Simulation summary

- NbVB4 in Pmmm, SL with (m, n) = (1, 1): DFT-HSE06 density of states within about 0.4 eV of the Fermi level 0.309 states/eV per atom
- Ti4MoNi in P4/mmm: DFT-PBEsol density of states within about 0.4 eV of the Fermi level 1.350 states/eV per atom
- HfNi2Si2 in I4/mmm: PBEsol+DMFT largest lasting moment of a d shell in the paramagnet 0.048 μB, largest instantaneous moment of a d shell 0.963 μB, mass enhancement of the quasiparticles 1.137
- Ca2ZnO3 in Cmc2_1: DFT-PBEsol lattice constant a 11.20 Å, lattice constant b 6.456 Å, lattice constant c 4.803 Å, density 3.702 g/cm³, mean distance to the nearest neighbour 2.051 Å
- Zn2Al3 in R-3m: DFT-HSE06 density of states within about 0.2 eV of the Fermi level 0.277 states/eV per atom
- Ti3ZnN2 in P6_3/mmc: PET-MAD-S 1.6 (machine-learned potential) elastic constant C44 97.31 GPa, Poisson's ratio (Hill average) 0.250, longitudinal speed of sound in a polycrystal 7.190 km/s, transverse speed of sound in a polycrystal 4.154 km/s, elastic Debye temperature 604.8 K
- iridarsenite (iridium diarsenide): PET-OMat-S (machine-learned potential) volume 18.1 Å³ per atom; vs observed: volume 17.34 Å³/atom (diffraction)
- ScBrI2 in C2/m, at 3 gigapascals: DFT (LDA) volume 29.2 Å³ per atom